rutile-type SiO2 by r2SCAN0 -> theoretical direct gap Eg^dir 9.49 eV, calculated density 4.36 g/cc, energy above the convex hull of competing phases 136 meV per atom [measured: optical gap = 8.75 eV (single crystal, 290 K, optical absorption threshold), density = 4.2874 g/cm³ (stishovite, tetragonal, X-ray)]
Rb2CaSiO4 in I-4 by hybrid DFT (HSE06) -> theoretical direct gap Eg^dir 5.04 eV, theoretical band gap with SOC 5.03 eV, calculated density 3.49 g/cc, energy above the convex hull of competing phases 18 meV per atom